Computed values

Task: estimate the SevenNet-l3i5 (machine-learned potential) result for Y2PbC in P63/mmc.
Answer: cell volume per atom 23 Å3/atom

Task: estimate the GGA-PBEsol result for ScNiC2 in Amm2.
Answer: cell volume per atom 10 Å3/atom

Task: estimate the SCAN result for IrPtNi2Al4 in I4mm.
Answer: calculated VBM–CBM gap 0.0 eV

Task: estimate the r²SCAN result for Fe3Ir in P4/mmm (+2.4% biaxial strain in the (001) plane).
Answer: DOS within ~0.2 eV of E_F 0.430 states/eV per atom, average band velocity magnitude at E_F 4.335 10⁵ m/s, degree of spin polarisation around E_F -33.98 % and largest atomic spin magnetic moment 3.171 Bohr magnetons

Task: estimate the optB88-vdW result for C22H12N2O2S in P-1 (at 2 GPa) (remark: doubtful).
Answer: electron effective mass 4.07 m_0

Task: estimate the HSE result for Hg2Cd3S3Se2 in R3m.
Answer: calculated minimum direct band gap 0.948 eV

Q: What does GGA-PBEsol give for Mg3La3Pt2Ag in P-62m?
A: The cell volume per atom is 23 Å3/atom.

Task: estimate the GGA-PBEsol result for Ga3NBi2 in P4/mmm.
Answer: DOS within ~0.2 eV of E_F 0.446 states/eV per atom

Q: What does r²SCAN give for SnS2 in R-3m (at 3 GPa)?
A: The electron effective mass is 0.40 m_0.

Q: What does MACE-MPA-0 (machine-learned potential) give for Zr2Si in I4/mcm (-0.75% uniaxial strain along [001])?
A: The cell volume per atom is 19 Å3/atom.
Measurements on unstrained Zr2Si (I4/mcm) find a volume of 19.39 Å³/atom (diffraction).

Q: What does HSE give for thortveitite-type Mg2As2O7 in C2/m (+2% uniaxial strain along [010])?
A: The calculated VBM–CBM gap is 5.3 eV.

Task: estimate the GFN1-xTB (tight binding) result for GaAl2P3 in P3m1.
Answer: lowest ω_opt(Γ) (< 0 if imaginary) 73.55 cm⁻¹

Q: What does r²SCAN give for Ag7Al in P-1?
A: The cell volume per atom is 17 Å3/atom.

Task: estimate the SevenNet-0 (machine-learned potential) result for In2Ga3As2Sb3 in Imm2 (remark: without LO-TO splitting).
Answer: highest optical phonon frequency at Γ 204 cm⁻¹

Task: estimate the r²SCAN+rVV10 result for MnCl2 in Cmc21.
Answer: largest atomic spin magnetic moment 4.554 Bohr magnetons

Q: What does AM05 give for Ta2Pb in I4/mmm?
A: The ΔH_f is 0.3 eV per atom.